K₂HfTeO₆ [Fm-3m], uniaxial strain ε = +1.2% along [001] by r2SCAN+D3(BJ) => calculated E_g 3.2 eV
Cs₃ClBr₂ [P-3m1] by TM => calculated E_g 4.4 eV
Co₂PtNiAl₂ [P4mm] by LAK => calculated E_g 0.0 eV
Ag2CO3 [P21/m] by r2SCAN meta-GGA => calculated E_g 0.8 eV [lab value: band gap 2.36 eV (monoclinic, powder, UV-vis diffuse reflectance)]